DFT results

crystal	space group	case	measured	functional	remark	result
MgCo4Ga3	P4/mmm, tetragonal	-	-	rVV10	-	compression modulus 152 GPa
hexagonal lanthanum oxysulfide	-	-	volume = 19.70 Å³/atom (diffraction)	DFT-PBEsol	-	atomic volume 19.2 A^3/atom
nickel titanate (NiTiO3)	R32, rhombohedral	R32 ordering, 88% unlike pairs	NiTiO3 (R-3): ordered moment = 2.25 μB (for Ni)	DFT-PBEsol	not the ground state	largest local magnetic moment (spin contribution) 1.493 μB; ΔE relative to the R-3 ordered structure (25% unlike pairs) 21.36 meV atom⁻¹
FeIr6Cu	P4/mmm, tetragonal	in the FePt6Cu lattice	-	PBEsol+DMFT	-	maximum long-time d-shell magnetic moment in the paramagnetic phase 1.277 μB; highest instantaneous on-site magnetic moment of the d electrons 2.203 μB; m*/m_band 1.336
SnPb2Si13	P-42m, tetragonal	-2.4% isotropic strain within the (001) plane	-	SG4	-	atomic volume 21.9 A^3/atom
Pd3NiAu2	P4/mmm, tetragonal	magnetic ordering: ferromagnetic	-	DFT-PBEsol	-	E_form -0.04 eV per atom
Ir3AgCu4	Cm, monoclinic	(001) in-plane biaxial strain of +1%, no out-of-plane cell relaxation	-	hybrid DFT (HSE06)	-	calculated band gap E_g 0.00 eV
Hg2ZnSeTe2	P3m1, trigonal	-	-	DFT-PBEsol	-	compression modulus 46 GPa
CaYLi2Ga2	P-3m1	-	-	DFT-PBEsol	-	E_form -0.35 eV per atom
Ca2OsBiO6	R-3	-	-	HSE12	-	largest local magnetic moment (spin contribution) 2.265 μB
Ti5Ta	P-62m, hexagonal	-	-	hybrid DFT (HSE06)	-	density of states N(E) averaged over approximately E_F ± 0.2 eV 0.941 states/eV per atom; modulus of rigidity (Hill average) 45.76 GPa; VRH Young's modulus 123.7 GPa; c11 196.1 GPa; c12 134.4 GPa; c13 80.33 GPa
Ca2HfNb3Ir4	C222, orthorhombic	-	-	DFT (r2SCAN)	-	atomic volume 20.9 A^3/atom